crystal  symmetry  case  method  remark  result  experiment
In3NPSb  Cm  neutral indium vacancy (V_In) (site 5 of 6), 36-atom supercell, referenced to the pure elements  r2SCAN  -  defect formation enthalpy ΔH_f 2.8 eV  -
thorium monoantimonide (ThSb)  Pm-3m  (110) surface, film 10.8 angstroms in thickness  r2SCAN+SOC  -  vacuum work function 3.5 eV  -
CsCrSe2  R-3m  (11-20) surface, film 9.6 angstroms in thickness  LDA  -  max. atomic spin moment m_s 3.504 μB  -
LiFeW2O8  C2/c  Sn substituting for Fe, 1 in 4  r2SCAN+rVV10  not the ground state; doubtful: it includes the strain energy of another functional's geometry  substitutional energy -0.4 eV  -
Mg2Zr2Ti  I4/mmm  -  HSE12s  -  electronic density of states near the Fermi level (within about 0.4 eV) 0.564 states/eV per atom  -
L12 Ni3Fe  Pm-3m  (311) surface, 5.3 Å film  PBEsol  -  electronic density of states near the Fermi level (within about 0.2 eV) 1.118 states/eV per atom; spin polarisation near the Fermi level -70.96 %; max. atomic spin moment m_s 3.053 μB  -
Ca3RhSn3  C2/m  (001) surface, film 14.2 angstroms in thickness  r2SCAN  -  electronic density of states near the Fermi level (within about 0.2 eV) 0.513 states/eV per atom  -
SrIrSi  P213  Ge substituting for Si, 1 in 8  r2SCAN  -  substitutional energy 0.4 eV  -
Na2TlAs  P21/m  lead-on-sodium substitution (Pb_Na) (next to 4 As, 5 Na and 3 Tl), 1 out of 24  r2SCAN+rVV10  -  substitutional energy 1.3 eV  -
MoPt2-type WPt2  -  indium-on-platinum substitution (In_Pt), 25% In doping  AM05  -  electronic density of states near the Fermi level (within about 0.4 eV) 0.656 states/eV per atom  -
Ti5Sn3  P63/mcm  Cd substituting for Sn, 1 in 12  PET-MAD-S 1.6 (machine-learned potential)  -  substitutional energy 1.6 eV  -
CaRuRhC2  I-4m2  palladium-on-ruthenium substitution (Pd_Ru), 1 out of 5  PBEsol  -  electronic density of states near the Fermi level (within about 0.4 eV) 0.298 states/eV per atom  -
HfPt3Pd4  C2/m  tantalum-on-hafnium substitution (Ta_Hf), 1 out of 4  HSE06  -  substitutional energy 1.2 eV  -
Ta3Ru  Fm-3m  Fe substituting for Ru, 1 in 8  r2SCAN  -  substitutional energy 1.6 eV  -
Rb2NaNiF6  Fm-3m  -  HSE06  -  max. atomic spin moment m_s 1.046 μB  -
Mn2Fe4MgZnN2  I4/mmm  -  r2SCAN+rVV10  -  cell volume per atom 12 A^3/atom  -
K2SnBr4  C2/m  -  PBEsol  -  conduction-band effective mass 0.59 m0  -
HfZr2TiO8  C2/m  neutral Ti-on-Zr antisite, 36-atom cell, from the pure elements  vdW-DF3-opt2  doubtful: it includes the strain energy of another functional's geometry  defect formation enthalpy ΔH_f 0.9 eV  -
Ba2MgAu4Ge3  C222  indium-on-germanium substitution (In_Ge) (5-fold site), 1 out of 9  r2SCAN+SOC  doubtful: it includes the strain energy of another functional's geometry  substitutional energy -0.2 eV  -
SbSeCl  P3m1  isolated sheet, number of layers: 3  r2SCAN+D3(BJ)  doubtful  electron affinity (EA) 4.3 eV  -
YURh4B4C2  Cmmm  -  PBEsol+SOC  -  electronic density of states near the Fermi level (within about 0.4 eV) 0.628 states/eV per atom; max. atomic spin moment m_s 1.130 μB; maximum on-site orbital magnetic moment (absolute value) 1.896 μB; ΔE_mix vs. I4/mmm URh2B2C and I4/mmm YRh2B2C -2.334 meV/atom  -
Ca2SnBi4  I4/mmm  neutral bismuth vacancy (V_Bi), 28-atom supercell, referenced to the pure elements  PBEsol  doubtful  defect formation enthalpy ΔH_f 0.9 eV  -
InNiO3  Pnma  (001) surface, 10.2 Å film  HSE06  -  valence band maximum below the vacuum level 6.4 eV  -
orthorhombic silicon disulfide  Ibam  -  HSE06+D3  -  unit-cell edge length a 5.546 Å; lattice parameter b 10.15 Å; lattice parameter c 5.531 Å  a = 5.564 Å (structure determination, on the paper's own axes)